DFT results

Within DFT-HSE06, Y2ZnIn in I4/mmm is found to have a density of states within about 0.4 eV of the Fermi level of 0.513 states/eV per atom.
Within DFT-r2SCAN, ordered NbAs₀.₁₂₅P₀.₈₇₅ in Cmm2, #35 (6 GPa) is found to have a density of states within about 0.4 eV of the Fermi level of 0.213 states/eV per atom.
Within OFR2, γ′-trinickel aluminide in Pm3̄m, #221 is found to have a density of states within about 0.4 eV of the Fermi level of 0.795 states/eV per atom, a spin polarisation near the Fermi level of -32.08 % and a largest spin moment on one atom of 0.280 μB. Measurements on it find an ordered moment of 0.075 μB (cubic Cu3Au type (L1_2), for Ni, magnetisation).
Ca4TaNbP6 in C2 was studied in DFT-r2SCAN, where its density of states within about 0.4 eV of the Fermi level equals 0.131 states/eV per atom.
Ti₂FeCoAl₈ in I4/mmm, #139 was studied in DFT-PBEsol, where its density of states within about 0.4 eV of the Fermi level equals 0.470 states/eV per atom, its spin polarisation near the Fermi level equals 9.97 %, its shear modulus (Hill average) equals 60.06 GPa, its Young's modulus (Hill average) equals 154.9 GPa, its elastic constant C11 equals 175.9 GPa and its elastic constant C12 equals 108.1 GPa.
Within HISS+SOC, BaTaO₃ in P4/mmm, #123 is found to have a density of states within about 0.4 eV of the Fermi level of 0.197 states/eV per atom.
Within r²SCAN+D3(BJ), HfNb₂O₄ in I4₁/amd, #141 (remark: doubtful: this method may have relaxed the cell to another structure than the given one) is found to have a density of states within about 0.4 eV of the Fermi level of 0.289 states/eV per atom.
Hf₂TaMoS₄Se₄ in C2/m, #12 was studied in HSE06+D3(BJ) (remark: not the ground state), where its density of states within about 0.4 eV of the Fermi level equals 0.096 states/eV per atom, its spin polarisation near the Fermi level equals 11.43 % and its largest spin moment on one atom equals 2.023 μB.
Rh₆CuNiAl₄ in I4/mmm, #139 was studied in DFT (LDA), where its density of states within about 0.4 eV of the Fermi level equals 0.759 states/eV per atom, its spin polarisation near the Fermi level equals -27.74 % and its largest spin moment on one atom equals 0.818 μB.
Within r²SCAN+SOC, La4Ni2Zn2BC in I4/mmm is found to have a density of states within about 0.4 eV of the Fermi level of 0.712 states/eV per atom.
Within HISS, Ba2Ga3Si in P6/mmm (-3% biaxial strain in the (11-20) plane, other dimensions held) is found to have a density of states within about 0.4 eV of the Fermi level of 0.353 states/eV per atom, an energy relative to the unstrained cell of 20.73 meV/atom and a mean in-plane stress, positive in tension of -4.212 GPa.
Zr₂TiNb₆ in Fmmm, #69 was studied in rev-vdW-DF2, where its density of states within about 0.4 eV of the Fermi level equals 1.435 states/eV per atom.